Computed values

[DFT (PBEsol)] SrGa2S4 (I422): directionally averaged hole effective mass (harmonic mean) = 0.828 m_e, shear modulus (VRH average) = 24.04 GPa, Young's modulus E in the Hill approximation = 59.74 GPa, stiffness matrix element C11 = 60.70 GPa, stiffness matrix element C12 = 22.78 GPa, stiffness matrix element C13 = 18.95 GPa
[r2SCAN meta-GGA] tetragonal ordered In0.2Al0.8P (No. 82): average volume per atom = 21.5 Å³ per atom
[r2SCAN meta-GGA] orthorhombic perovskite potassium metaniobate, +2.4% biaxial strain in the (001) plane: longest center-to-vertex distance in the K coordination polyhedron = 2.939 angstrom, ε⊥ (normal to the (001) plane) = -1.302 %
[optB88-vdW] tetragonal ordered In0.5Al0.5Sb (No. 123): enthalpy of formation = 0.13 eV atom⁻¹
[HSE06 hybrid DFT] monoclinic iron hemiboride (No. 12): calculated Eg = 0.00 eV [experimental value: Fe2B (I4/mcm): band gap 0 eV (a metal, no gap)]
[DFT (PBEsol)] rhombohedral Co2NiCu3Sn6 (No. 148), at 4 GPa: average volume per atom = 16.8 Å³ per atom
[HISS+SOC] rhombohedral Na2HfSeO6 (No. 148): average volume per atom = 10.7 Å³ per atom
[GAM] Ga2SnTe (I-42d): bulk modulus = 28 GPa
[r2SCAN meta-GGA] rhombohedral ordered AlP0.75As0.25 (No. 160): electron band mass = 0.32 m_e
[MEAM (force field)] L12-ordered Fe3Pt, +1.5% biaxial strain in the (111) plane: strain energy Es = 5.779 meV/atom, mean in-plane normal stress in the tension-positive convention = 4.712 GPa
[r2SCAN0] monoclinic YGaN2 (No. 10), on the lattice of ScGaN2: calculated smallest direct gap = 3.099 eV
[PET-MAD-S 1.6 (machine-learned potential)] Ca3In2Ge (Cmmm): enthalpy of formation = -0.58 eV atom⁻¹
[MACE-MPA-0 (machine-learned potential)] rhombohedral Gd3Sc3TeO12 (No. 146): shear modulus (VRH average) = 63.43 GPa, Young's modulus E in the Hill approximation = 164.4 GPa, largest normal-mode wavenumber at the simulation cell's Brillouin-zone center = 663.2 cm-1, formation energy referenced to the R-3 phases of Gd6TeO12 and Sc6TeO12 = 21.84 meV/atom, polycrystalline Poisson's ratio ν (Hill average) = 0.296, longitudinal wave velocity of the polycrystalline aggregate = 5.953 km/s
[DFT (PBEsol)] tetragonal Be2MgHgSe4 (No. 82), on the lattice of Be2CdHgSe4: static dielectric constant = 11.1
[r2SCAN meta-GGA] triclinic CsGeSe3 (No. 2) (remark: doubtful): directionally averaged hole effective mass (harmonic mean) = 1.716 m_e
[r2SCAN meta-GGA] β-trisilicon tetranitride (No. 176), +2.25% shear strain between [0001] and [1-100] (remark: without LO-TO splitting): top zone-centre optical mode = 1069 cm-1 [experimental value: unstrained Si3N4 (P63/m): highest zone-centre phonon 1047 cm⁻¹ (Raman)]
[rev-vdW-DF2] HfSe2 (R-3m), at 1 GPa (remark: without LO-TO splitting): top zone-centre optical mode = 216 cm-1
[r2SCAN+D3(BJ)-ATM] NaLi5H4At2 (C222): calculated Eg = 3.63 eV
[DFT (PBEsol)] hexagonal ZrCo3Si2 (No. 191): stiffness matrix element C33 = 450.4 GPa, stiffness matrix element C44 = 127.5 GPa, polycrystalline Poisson's ratio ν (Hill average) = 0.239, longitudinal wave velocity of the polycrystalline aggregate = 7.503 km/s, vt (polycrystal) = 4.396 km/s, θD^el = 625.8 K
[r2SCAN meta-GGA] triclinic NiSe6Br2 (No. 2) (remark: doubtful: it includes the strain energy of another functional's geometry): enthalpy of formation = -0.19 eV atom⁻¹
[HSE06 hybrid DFT] Ca2Ru (Fm-3m): electronic density of states near the Fermi level (within about 0.2 eV) = 0.436 states/eV per atom, Fermi velocity averaged over the Fermi surface = 2.917 10⁵ m/s
[r2SCAN+rVV10] cubic Rh7Ga (No. 225), on the lattice of Co7Ga (remark: doubtful): electronic density of states near the Fermi level (within about 0.2 eV) = 0.763 states/eV per atom
[r2SCAN-L] MoAl (P4/nmm): average volume per atom = 15.2 Å³ per atom
[evGW@r2SCAN] MgTe (P42/mnm), at 4 GPa (remark: doubtful: the result may have an error that comes from the set-up or the analysis): calculated smallest direct gap = 1.577 eV [experimental value: MgTe (F-43m) at ambient pressure: band gap 3.6 eV]
[DFT (PBEsol)] TiCrSe2 (P-31m) (remark: doubtful): enthalpy of formation = -0.68 eV atom⁻¹
[r2SCAN meta-GGA] RbNaAuAs (Ama2): enthalpy of formation = -0.54 eV atom⁻¹
[DFT (PBEsol)] La2Fe2O3S2 (I4/mmm): minimum optical phonon frequency ω_min at the Γ point (imaginary modes negative) = 74.12 cm-1
[DFT (PBEsol)] tetragonal WPt2Cu (No. 123), -0.75% biaxial strain in the (100) plane (remark: without LO-TO splitting): top zone-centre optical mode = 227 cm-1
[HSE06 hybrid DFT] rhombohedral barium metatitanate, +3% biaxial strain in the (10-10) plane: calculated Eg = 3.97 eV [experimental value: unstrained BaTiO3 (tetragonal, P4mm): band gap 3.2 eV]
[DFT-LDA] tetragonal CaCuSn (No. 129): electronic density of states near the Fermi level (within about 0.2 eV) = 0.503 states/eV per atom
[DFT-LDA] trigonal TiMo2Si2C5 (No. 156): average volume per atom = 11.4 Å³ per atom
[HSE06 hybrid DFT] monoclinic Pb6S3SeTe2 (No. 12), +3.6% shear strain between [010] and [100]: calculated smallest direct gap = 0.894 eV, strain energy Es = 5.818 meV/atom, τ_shear = 1.753 GPa